Simulation summary

According to PBE, cubic boron arsenide (biaxial ε∥ = +1.2%, (111) plane) has a calculated direct band gap of 3.141 eV. Measurements on unstrained BAs (zinc blende, F-43m) find a smallest direct gap of 4.12 eV (300 K, spectroscopic ellipsometry).